With r²SCAN, we obtain for ZrTaTc2 (space group Fm-3m) a formation energy of -0.5 eV/atom. Calculations on Cu2CdGeTe3S (space group Cm) with r2SCAN+rVV10 yield a density of 5.85 g/cm³, an energy above competing phases of 34 meV/atom and a cohesive energy of 3.29 eV/atom. With r²SCAN, we obtain for Cs12Pb11GeBr24Cl12 (space group P1) a volume of 37 Å³/atom. Calculations on a Hf₃Ti₂Ge₃(10-10) slab (space group No. 193) with r²SCAN yield a surface energy of 1.9 J/m2. With RPBE, we obtain for a CaMg₄Pd₂(100) slab (space group No. 136) an adsorption energy of H by RPBE of -0.35 eV, an adsorption energy of CO by RPBE of -0.719 eV and an adsorption energy of H less that of CO by RPBE of 0.37 eV. With r²SCAN, we obtain for a Mn₂Co₃Al(10-12) slab (space group No. 164) a surface energy of 2.3 J/m2. With DFT-LDA, we obtain for YTa₃O₉ (space group No. 11) a magnetic moment of 0.0 μB/atom. Calculations on a K₃(SH)S(011) slab (space group No. 14) with r2SCAN+rVV10 yield a surface energy of 0.2 J/m2. Calculations on Cu₂GaAlTe₄ (space group No. 121) with HSE yield a calculated least direct gap of 1.17 eV and a calculated band gap with spin-orbit coupling of 0.85 eV. When Cu2GaAlTe4 (alloy, I-42d) is measured, the band gap is 1.65 eV (film, optical absorption). Calculations on the (111) surface of DyRh3B (space group Pm-3m) with r²SCAN yield an adsorption energy of H2O by r2SCAN of -0.93 eV, an adsorption energy of NH3 by r2SCAN of -1.08 eV and an adsorption energy of H2O less that of NH3 by r2SCAN of 0.147 eV. Calculations on Cd5OS4 (space group I-4) with HSE06+D3 yield a formation energy of -0.8 eV/atom. With r²SCAN, we obtain for AlF₃ (space group No. 63) a magnetic moment of 0.0 μB/atom.